With LAK, we obtain for ordered Al$_{0.75}$Ga$_{0.25}$N (Pm-3m) a volume per atom of 8.6 Å^3/atom.

Calculations on ilmenite-type TiMgO$_{3}$ (external pressure of 3 GPa) with DFT-PBEsol yield a volume per atom of 10.0 Å^3/atom. In the lab, TiMgO3 (R-3) at ambient pressure shows a volume of 10.25 Å³/atom (diffraction).

With PET-MAD-S 1.6 (machine-learned potential), we obtain for HfZr2Ti2N5 (R-3m) a volume per atom of 11.0 Å^3/atom.

With MACE-MPA-0 (machine-learned potential), we obtain for Pb$_{6}$Ge$_{5}$Sn (P3m1) (remark: doubtful: it relaxed to a cell whose proportions differ from the given one's by over 8%) a volume per atom of 30.0 Å^3/atom.

With DFT-PBE, we obtain for GaAs (P6$_{3}$/mmc) a volume per atom of 19.8 Å^3/atom. Experimentally, GaAs (F-43m) has a volume of 22.59 Å³/atom (diffraction).

With optB88-vdW, we obtain for ordered TiSi$_{0.5}$Ge$_{0.5}$ (P-6m2) (under biaxial strain of -2.4% in the (0001) plane) a volume per atom of 17.4 Å^3/atom.

With DFT-PBE, we obtain for ordered Mg$_{2}$Si$_{0.5}$Ge$_{0.5}$ (R-3m) (under biaxial strain of -0.8% in the (0001) plane) a volume per atom of 21.4 Å^3/atom.

With MACE-MPA-0+D3(BJ) (machine-learned potential), we obtain for AlInO$_{3}$ (R3c) (under biaxial strain of +1% in the (11-20) plane) a volume per atom of 10.5 Å^3/atom.

Calculations on Al$_{2}$InSc$_{2}$N$_{5}$ (R-3m) (+2% strain applied along the [0001] axis) with DFT-PBEsol yield a volume per atom of 10.5 Å^3/atom.

With PET-OMAD-S (machine-learned potential), we obtain for SnS$_{2}$ (P4$_{2}$/mnm) a volume per atom of 23.2 Å^3/atom.

Calculations on stishovite (SiO2) (P42/mnm) with DFT-PBE yield a volume per atom of 8.0 Å^3/atom. In the lab, SiO2 (P42/mnm) shows a volume of 7.75 Å³/atom (diffraction).

With DFT-PBE, we obtain for La5Co3Ga2 (I213) a volume per atom of 23.3 Å^3/atom.

Calculations on La2ScAlO6 (P4/mmm) with DFT-PBEsol yield a volume per atom of 11.9 Å^3/atom.

With DFT-PBE, we obtain for Pt$_{2}$Os (Immm) a volume per atom of 15.1 Å^3/atom.

With MACE-MPA-0+D3(BJ) (machine-learned potential), we obtain for c-BN (+1.2% strain applied along the [110] axis) a volume per atom of 6.0 Å^3/atom. Experiment gives unstrained BN (F-43m) a volume of 5.91 Å³/atom (diffraction).

With DFT-PBEsol, we obtain for ZrHf$_{5}$N$_{6}$ (P-6m2) a volume per atom of 11.5 Å^3/atom.

Calculations on Pt$_{2}$V$_{3}$Re$_{3}$ (P-6m2) with DFT (LDA) yield a volume per atom of 13.8 Å^3/atom.

With DFT-PBE, we obtain for CoAgSn8 (C222) a volume per atom of 25.2 Å^3/atom.

Calculations on Al$_{2}$SrGeO$_{6}$ (P4/mmm) (external pressure of 2 GPa) with DFT-PBEsol yield a volume per atom of 10.3 Å^3/atom.

Calculations on ordered AlP$_{0.5}$Sb$_{0.5}$ (R3m) (under biaxial strain of +2% in the (0001) plane) with r²SCAN+rVV10 yield a volume per atom of 25.3 Å^3/atom.

Calculations on Ni$_{9}$Pt$_{2}$Fe (Cmmm) with EAM (force field) yield a volume per atom of 11.2 Å^3/atom.

Calculations on MoTi$_{3}$CN (Imm2) (+3% strain applied along the [010] axis) with CHGNet 0.3.0 (machine-learned potential) yield a volume per atom of 12.8 Å^3/atom.

With DFT-PBEsol, we obtain for C14 Cr$_{2}$Zr (P6$_{3}$/mmc) a volume per atom of 14.6 Å^3/atom. In the lab, it shows a volume of 15.54 Å³/atom (diffraction).

Calculations on Ta$_{3}$B$_{2}$Si (P-3m1) with DFT (LDA) yield a volume per atom of 13.2 Å^3/atom.

With DFT-PBE, we obtain for ordered Ga$_{0.5}$Al$_{0.5}$ (R-3m) a volume per atom of 17.6 Å^3/atom.

With DFT-PBE, we obtain for ordered ZnS$_{0.75}$Te$_{0.25}$ (Cm) (external pressure of 8 GPa) a volume per atom of 20.1 Å^3/atom.

With PET-OMAD-S (machine-learned potential), we obtain for Al$_{3}$MoTi$_{4}$ (Cm) (under biaxial strain of -1% in the (100) plane) a volume per atom of 15.6 Å^3/atom.

With MACE-MPA-0+D3(BJ) (machine-learned potential), we obtain for ordered Sn$_{0.5}$Si$_{0.5}$O$_{2}$ (Imm2) a volume per atom of 20.5 Å^3/atom.

Calculations on WC (P6$_{3}$mc) (under biaxial strain of +3.6% in the (0001) plane) with DFT (LDA) yield a volume per atom of 12.1 Å^3/atom. In the lab, unstrained WC (P-6m2) shows a volume of 10.32 Å³/atom (diffraction).

Calculations on Co$_{2}$MoB$_{4}$ (Immm) (-1% strain applied along the [001] axis) with DFT (LDA) yield a volume per atom of 7.8 Å^3/atom. In the lab, unstrained Co2MoB4 (Immm) shows a volume of 8.34 Å³/atom (diffraction).

Calculations on buetschliite (CaK$_{2}$C$_{2}$O$_{6}$) (under biaxial strain of -1.5% in the (0001) plane) with DFT-r2SCAN yield a volume per atom of 13.6 Å^3/atom. In the lab, unstrained CaK2C2O6 (R-3m) shows a volume of 13.83 Å³/atom (diffraction).

With vdW-DF-cx, we obtain for Hf$_{2}$CaSrO$_{6}$ (P4/mmm) a volume per atom of 13.8 Å^3/atom.